DFT results

SiO2 (space group P212121, orthorhombic) (+0.75% equibiaxial strain in (100)) was studied in Vashishta (force field), where its volume equals 13.7 A^3/atom. When unstrained SiO2 (P212121) is measured, the volume is 15.57 Å³/atom (diffraction).
Within PET-OMat-S+D3(BJ) (machine-learned potential), a sheet of In2SeS is found to have an in-plane ⟨Y2D⟩ of 47.17 N/m.
Within DFT-PBEsol, ordered Ge0.5Si0.5O2 (space group I-4, tetragonal) (remark: doubtful) is found to have a ⟨dNN⟩ of 1.661 Å.
Within DFT-PBE, cubic SrTiO3 (space group Pm-3m, cubic) (lattice parameters set to CaTiO3 values) is found to have a theoretical smallest direct gap of 2.230 eV. In experiments on unstrained SrTiO3 (Pm-3m), the smallest direct gap is 3.74 eV (photoelectrolysis quantum efficiency).
RuCo3Si4 (space group R3, rhombohedral) (uniaxial strain ε = -1.5% along [1-100]) was studied in DFT-PBEsol, where its DOS within ~0.2 eV of EF equals 0.608 states/eV per atom, its DOS spin polarization near EF equals -31.44 %, its largest local magnetic moment (spin contribution) equals 0.250 μB, its E_strained − E_unstrained equals 2.343 meV per atom and its σ (uniaxial, tension positive) equals -4.522 GPa.
Within rVV10, BN (space group P63/mmc, hexagonal) (+1.2% equibiaxial strain in (0001)) is found to have a cell parameter a of 2.546 Å, a ρ of 2.190 g/cm^3, a ⟨dNN⟩ of 1.470 Å, a smallest first-neighbour distance of boron of 1.470 Å, a distance from B to its farthest first-shell neighbor of 1.470 Å and an out-of-plane strain normal to (0001) of 0.197 %. In the lab, unstrained BN (hexagonal (h-BN), P63/mmc) shows a density of 2.18 g/cm³. In the lab, unstrained BN (hexagonal, graphite-like, P63/mmc) shows a = 2.504, c = 6.674 Å.
ScInGa2O6 (space group R3, rhombohedral) (+2.4% equibiaxial strain in (0001)) was studied in MACE-MPA-0 (machine-learned potential), where its E_strained − E_unstrained equals 13.79 meV per atom and its mean in-plane stress (negative in compression) equals 8.000 GPa.
ferrite (Fe) was studied in rev-vdW-DF2, where its bulk modulus equals 213 GPa. As measured, it has a bulk modulus of 162 GPa (high-pressure X-ray diffraction).